Calculated properties

tetragonal titanium dioxide in P42/nmc, #137, at 4 GPa
functional: PBEsol+U
volume: 9.5 Å³ per atom
experiment: TiO2 (P42/mnm) at ambient pressure: volume 10.38 Å³/atom (diffraction)

LiFeSb2O7 in C2
functional: PBE+U
volume: 13.4 Å³ per atom